Simulation summary

formula & symmetry & system & method & result & lab value \\
\hline
monoclinic TaMnCa$_2$O$_6$ & P2$_1$/m & - & r²SCAN & a 5.451 Å; unit-cell edge length b 7.619 Å; cell parameter along the c axis 5.672 Å & - \\
Ba2MoO4 & I4/mmm & - & r²SCAN & a 3.992 Å; cell parameter along the c axis 13.62 Å; mass per unit volume 6.650 g cm⁻³; avg. NN distance r$_{NN}$ 2.226 Å; avg. NN distance (O) 2.049 Å & - \\
trigonal NbTaC & P3m1 & vanadium dopant on a Nb site, 25% V substitution & r²SCAN & a 3.096 Å; cell parameter along the c axis 4.919 Å; doped-site bond distance d$_{avg}$, averaged over the 3 nearest neighbours 2.095 Å; ΔV/V (per-atom volumes) -2.638 % & - \\
triclinic Sr$_2$SbSnAs & P$\bar{1}$ & Si dopant on an As site, site fraction 1/6 & r²SCAN & a 4.535 Å; unit-cell edge length b 7.160 Å; cell parameter along the c axis 11.27 Å; doped-site bond distance d$_{avg}$, averaged over the 6 nearest neighbours 3.034 Å; ΔV/V (per-atom volumes) 0.388 % & - \\
β-Mn-type Al$_2$Mo$_3$C & - & Sn dopant on an Al site, site fraction 1/16 & r²SCAN & a 6.873 Å; ΔV/V (per-atom volumes) 0.912 % & - \\
monoclinic Pt$_2$Te$_3$ & C2/m & - & GGA-PBEsol & a 6.946 Å; unit-cell edge length b 4.013 Å; cell parameter along the c axis 16.95 Å; mass per unit volume 10.97 g cm⁻³; avg. NN distance r$_{NN}$ 2.653 Å; average distance from Pt to its 6 nearest neighbors 2.674 Å & - \\
monoclinic AlCsTe$_2$ & C2 & As dopant on a Te site (4-fold site), site fraction 1/16 & GGA-PBEsol & a 13.66 Å; unit-cell edge length b 8.027 Å; cell parameter along the c axis 6.628 Å; doped-site bond distance d$_{avg}$, averaged over the 2 nearest neighbours 2.445 Å; ΔV/V (per-atom volumes) -1.185 % & - \\
Sn2Ge3S2Se3 & Cm & - & GGA-PBEsol & a 13.38 Å; unit-cell edge length b 3.981 Å; cell parameter along the c axis 9.804 Å & - \\
CdZn4Te5 & I-4 & - & HSE & a 9.841 Å; cell parameter along the c axis 6.232 Å; mass per unit volume 5.569 g cm⁻³; avg. NN distance r$_{NN}$ 2.680 Å; minimum atomic pair distance r$_{min}$ 2.663 Å & - \\
orthorhombic CdPb$_3$S$_4$ & Imm2 & In dopant on a Pb site (5-fold site), site fraction 1/9 & r²SCAN+rVV10 & a 3.968 Å; unit-cell edge length b 8.276 Å; cell parameter along the c axis 11.95 Å; doped-site bond distance d$_{avg}$, averaged over the 5 nearest neighbours 2.712 Å; ΔV/V (per-atom volumes) -1.281 % & - \\
hexagonal Ir$_3$Ru & P$\bar{6}$m2 & - & r²SCAN & a 2.725 Å; cell parameter along the c axis 8.742 Å & - \\
orthorhombic SnCdGeO$_4$ & Pmc2$_1$ & Si dopant on a Ge site, site fraction 1/4 & GGA-PBEsol & a 3.193 Å; unit-cell edge length b 9.279 Å; cell parameter along the c axis 6.172 Å; doped-site bond distance d$_{avg}$, averaged over the 3 nearest neighbours 1.696 Å; ΔV/V (per-atom volumes) -0.090 % & - \\
orthorhombic HgCu$_2$SiS$_4$ & Pmn2$_1$ & As dopant on a Cu site, site fraction 1/8 & r²SCAN & a 7.545 Å; unit-cell edge length b 6.518 Å; cell parameter along the c axis 6.442 Å; ΔV/V (per-atom volumes) 2.992 % & - \\
NiAs-type AlP & P63/mmc & Ag substituting for Al, 1 in 24 & r²SCAN & a 3.606 Å; cell parameter along the c axis 5.723 Å; doped-site bond distance d$_{avg}$, averaged over the 6 nearest neighbours 2.613 Å; ΔV/V (per-atom volumes) 0.722 % & - \\
orthorhombic IrLaCa & Pnma & - & r²SCAN & a 8.165 Å; unit-cell edge length b 4.480 Å; cell parameter along the c axis 8.791 Å & - \\
NiScC$_2$ & - & (100) surface slab, with a thickness of about 8 Å & GGA-PBEsol & a 3.329 Å; unit-cell edge length b 7.191 Å; avg. NN distance r$_{NN}$ 1.731 Å; vertical distance between the top and bottom atoms 6.696 Å & - \\
ZnSiSb2 & I-42d & - & r²SCAN & a 6.064 Å; cell parameter along the c axis 11.94 Å & - \\
α-BiSeO$_3$Cl & - & - & HSE & a 6.724 Å; unit-cell edge length b 8.026 Å; cell parameter along the c axis 8.671 Å & a = 6.353, b = 7.978, c = 8.651 Å (single crystal, 295 K, single-crystal X-ray diffraction, on the paper's own axes) \\
Cd7S2Se3Te2 & Cm & Bi substituting for Te (site 1 of 2), 1 in 6 & r²SCAN & a 7.539 Å; unit-cell edge length b 4.352 Å; cell parameter along the c axis 25.35 Å; doped-site bond distance d$_{avg}$, averaged over the 4 nearest neighbours 2.814 Å; ΔV/V (per-atom volumes) 0.099 % & - \\
Sr3GeO & Pnma & - & HSE & a 7.150 Å; unit-cell edge length b 10.11 Å; cell parameter along the c axis 7.141 Å; mass per unit volume 4.521 g cm⁻³; avg. NN distance r$_{NN}$ 2.688 Å; minimum atomic pair distance r$_{min}$ 2.559 Å & a = 7.15, b = 10.1, c = 7.13 Å (X-ray diffraction, on the paper's own axes) \\
orthorhombic Sn$_3$Sr$_4$Ge & Pmm2 & - & r²SCAN & a 4.454 Å; unit-cell edge length b 5.030 Å; cell parameter along the c axis 11.94 Å; mass per unit volume 4.838 g cm⁻³; avg. NN distance r$_{NN}$ 3.143 Å; average distance from Ge to its 2 nearest neighbors 2.832 Å & - \\
InBi & P4/nmm & Hf substituting for In, 1 in 16 & r²SCAN & a 4.866 Å; cell parameter along the c axis 5.348 Å; doped-site bond distance d$_{avg}$, averaged over the 12 nearest neighbours 3.541 Å; ΔV/V (per-atom volumes) 0.671 % & - \\
AgAuTe & C2/m & Co substituting for Ag, 1 in 8 & GGA-PBEsol & a 7.366 Å; unit-cell edge length b 5.825 Å; cell parameter along the c axis 6.216 Å; doped-site bond distance d$_{avg}$, averaged over the 8 nearest neighbours 2.784 Å; ΔV/V (per-atom volumes) -6.096 % & - \\
tetragonal lanthanum niobate & I4$_1$/a & As dopant on a Nb site, 25% As substitution & HSE & a 5.350 Å; cell parameter along the c axis 11.69 Å; doped-site bond distance d$_{avg}$, averaged over the 4 nearest neighbours 1.701 Å; ΔV/V (per-atom volumes) -1.157 % & - \\
hexagonal Zn$_3$SeTe$_2$ & P6$_3$mc & - & HSE & a 4.236 Å; cell parameter along the c axis 20.86 Å; mass per unit volume 5.434 g cm⁻³; avg. NN distance r$_{NN}$ 2.562 Å; minimum atomic pair distance r$_{min}$ 2.473 Å & - \\
6H-zinc sulfide & - & - & r²SCAN & a 3.805 Å; cell parameter along the c axis 18.69 Å & a = 3.82, c = 18.71 Å (6H) \\
vacancy-ordered double perovskite cesium tellurium chloride & - & - & r²SCAN & a 10.54 Å; mass per unit volume 3.433 g cm⁻³; avg. NN distance r$_{NN}$ 2.815 Å; minimum atomic pair distance r$_{min}$ 2.554 Å & a = 10.45 Å (J1_1 (K2PtCl6 type)), density 3.5 g/cm³ (K2PtCl6 type, 298 K, pycnometry in CCl4) \\
trigonal PtTiSe$_3$Te & P3m1 & - & r²SCAN+D3(BJ) & a 3.727 Å; cell parameter along the c axis 11.46 Å & - \\
monoclinic molybdenum oxytrichloride & P2$_1$/c & - & r²SCAN+rVV10 & a 5.650 Å; unit-cell edge length b 13.39 Å; cell parameter along the c axis 6.021 Å & - \\
tetragonal Ni$_3$PtFe$_4$ & P4/mmm & - & r²SCAN & a 3.631 Å; cell parameter along the c axis 7.221 Å & - \\
monoclinic Zn$_2$PtTi$_5$ & C2/m & In dopant on a Zn site, site fraction 1/8 & GGA-PBEsol & a 5.284 Å; unit-cell edge length b 5.593 Å; cell parameter along the c axis 8.790 Å; doped-site bond distance d$_{avg}$, averaged over the 12 nearest neighbours 2.832 Å; ΔV/V (per-atom volumes) 1.738 % & - \\
monoclinic W$_2$P$_3$ & C2/m & Se dopant on a P site (site 1 of 3), site fraction 1/18 & r²SCAN & a 12.83 Å; unit-cell edge length b 3.227 Å; cell parameter along the c axis 9.274 Å; doped-site bond distance d$_{avg}$, averaged over the 4 nearest neighbours 2.500 Å; ΔV/V (per-atom volumes) 1.253 % & - \\